Calculated properties

## titanium trisulfide (TiS$_3$) [P2$_1$/m]
r2SCAN+rVV10 results
volume: 18.6 Å3/atom
measured: volume = 18.12 Å³/atom (293 K, diffraction)

## Mg4Mo2O9 [C2/c]
r2SCAN+U results
volume: 10.6 Å3/atom